First-principles data

rutile titanium dioxide (space group P4_2/mnm, #136), -1.5% uniaxial strain along [001]; Buckingham (force field); volume: 10.1 Å³ per atom [expt.: unstrained TiO2 (P42/mnm): volume = 10.39 Å³/atom (300 K, diffraction)]